Ge8SSe7 [Cm] / r2SCAN+rVV10 / lattice parameter a 9.031 Å / length of lattice vector b 7.560 Å / c lattice constant 10.99 Å
Gd2Hf2O7 [Fd-3m] / DFT (PBEsol) / lattice parameter a 10.48 Å; vs measured: a = 10.49 Å (pyrochlore, X-ray diffraction)
AuCu3Sn2Bi2 [P3m1] / DFT (r2SCAN) / lattice parameter a 4.319 Å / c lattice constant 10.44 Å
MnCr2TiSe6 [R3], tin at the chromium position (Sn_Cr) (site 1 of 2), 1 of 6 replaced / DFT (r2SCAN) / lattice parameter a 6.486 Å / c lattice constant 17.60 Å / average bond length at the dopant site (6 nearest neighbors) 2.745 Å / ΔV/V (per-atom volumes) 3.411 %
MgYAl4 [P-3m1], gold at the magnesium position (Au_Mg), 1 of 6 replaced / DFT (r2SCAN) / lattice parameter a 5.534 Å / c lattice constant 8.714 Å / average bond length at the dopant site (16 nearest neighbors) 3.367 Å / ΔV/V (per-atom volumes) 0.432 %
hexagonal FeGe / DFT (PBEsol) / lattice parameter a 4.902 Å / c lattice constant 3.973 Å / crystal density 7.742 g/cc / mean NN distance 2.441 Å / average distance between Ge and its 6 nearest neighbours 2.443 Å; vs measured: a = 5.002, c = 4.055 Å (hexagonal B35 (CoSn type))
Rh7Pd [Fm-3m], Cd substituting for Pd, 1 in 4 / DFT (r2SCAN) / lattice parameter a 7.659 Å / average bond length at the dopant site (12 nearest neighbors) 2.740 Å / ΔV/V (per-atom volumes) 0.886 %
TaW3Se8 [Pmm2] / r2SCAN+D3(BJ) / lattice parameter a 3.339 Å / length of lattice vector b 12.96 Å / c lattice constant 5.786 Å
Al7P5Sb2 [Cm], lead at the aluminum position (Pb_Al) (site 1 of 7), 1 of 21 replaced / DFT (r2SCAN) / lattice parameter a 6.994 Å / length of lattice vector b 4.039 Å / c lattice constant 23.20 Å / average bond length at the dopant site (4 nearest neighbors) 2.723 Å / ΔV/V (per-atom volumes) 2.021 %
rhombohedral LaGaO3 [R-3c], Sc substituting for Ga, 1 in 6 / DFT (r2SCAN) / lattice parameter a 5.579 Å / c lattice constant 13.45 Å / average bond length at the dopant site (6 nearest neighbors) 2.063 Å / ΔV/V (per-atom volumes) 2.135 %
LiAlSi2O6 [C222] / hybrid DFT (HSE06) / lattice parameter a 5.239 Å / length of lattice vector b 9.079 Å / c lattice constant 5.475 Å
Cs3AuO [P6_3/mmc] / DFT (r2SCAN) / lattice parameter a 7.864 Å / c lattice constant 7.095 Å; vs measured: a = 7.83, c = 7.06 Å (diffraction)
Cu2HgSnS4 [I-42m], Cd substituting for Cu, 25% Cd / DFT (r2SCAN) / lattice parameter a 5.708 Å / c lattice constant 11.16 Å / average bond length at the dopant site (4 nearest neighbors) 2.551 Å / ΔV/V (per-atom volumes) 6.501 %
Hf2Ti3Ge4 [P2_1/c] / DFT (r2SCAN) / lattice parameter a 6.910 Å / length of lattice vector b 6.894 Å / c lattice constant 6.743 Å / crystal density 8.704 g/cc / mean NN distance 2.584 Å / lattice parameter β (conventional cell) 110.0 °
Ba2Rh [P-3m1] / DFT (r2SCAN) / lattice parameter a 4.505 Å / c lattice constant 7.453 Å / crystal density 4.786 g/cc / mean NN distance 3.055 Å / minimum nearest-neighbour distance 3.055 Å
RbCrSnSe4 [Pm], indium at the tin position (In_Sn), 1 of 4 replaced / DFT (r2SCAN) / lattice parameter a 6.541 Å / length of lattice vector b 3.821 Å / c lattice constant 8.580 Å / average bond length at the dopant site (6 nearest neighbors) 2.744 Å / ΔV/V (per-atom volumes) -0.247 %
In3GaSe2S2 [P3m1], tin at the indium position (Sn_In) (site 4 of 6), 1 of 18 replaced / r2SCAN+D3(BJ) / lattice parameter a 3.883 Å / c lattice constant 32.92 Å / average bond length at the dopant site (4 nearest neighbors) 2.682 Å / ΔV/V (per-atom volumes) 0.575 %
W2B [I4/mcm], arsenic at the tungsten position (As_W), 1 of 16 replaced / DFT (r2SCAN) / lattice parameter a 5.590 Å / c lattice constant 4.708 Å / average bond length at the dopant site (15 nearest neighbors) 2.784 Å / ΔV/V (per-atom volumes) -0.057 %
Y2IrSi2 [C2/m] / DFT (r2SCAN) / lattice parameter a 10.61 Å / length of lattice vector b 4.206 Å / c lattice constant 10.04 Å / crystal density 7.221 g/cc / mean NN distance 2.631 Å / lattice parameter β (conventional cell) 119.0 °
V4CP2N [P-3m1], oxygen at the nitrogen position (O_N), 1 of 4 replaced / DFT (r2SCAN) / lattice parameter a 3.043 Å / c lattice constant 10.98 Å / average bond length at the dopant site (6 nearest neighbors) 2.250 Å / ΔV/V (per-atom volumes) 0.361 %
HgZnSTe [P2], Sb substituting for Te (next to 1 Hg and 3 Zn), 8.33% Sb / r2SCAN+D3(BJ) / lattice parameter a 7.276 Å / length of lattice vector b 4.219 Å / c lattice constant 9.487 Å / average bond length at the dopant site (4 nearest neighbors) 2.652 Å / ΔV/V (per-atom volumes) -0.206 %
Ru3Ir2Cu2Al3 [P-1] / DFT (r2SCAN) / lattice parameter a 2.966 Å / length of lattice vector b 6.630 Å / c lattice constant 6.643 Å
Fe2Pd3Au [P4/mmm] / DFT (r2SCAN) / lattice parameter a 2.757 Å / c lattice constant 11.49 Å / crystal density 11.94 g/cc / mean NN distance 2.661 Å / minimum nearest-neighbour distance 2.633 Å
CaYAuSeTe2 [Cmcm], Hg substituting for Au, 1 in 6 / DFT (r2SCAN) / lattice parameter a 4.284 Å / length of lattice vector b 14.45 Å / c lattice constant 10.72 Å / average bond length at the dopant site (4 nearest neighbors) 2.863 Å / ΔV/V (per-atom volumes) 0.972 %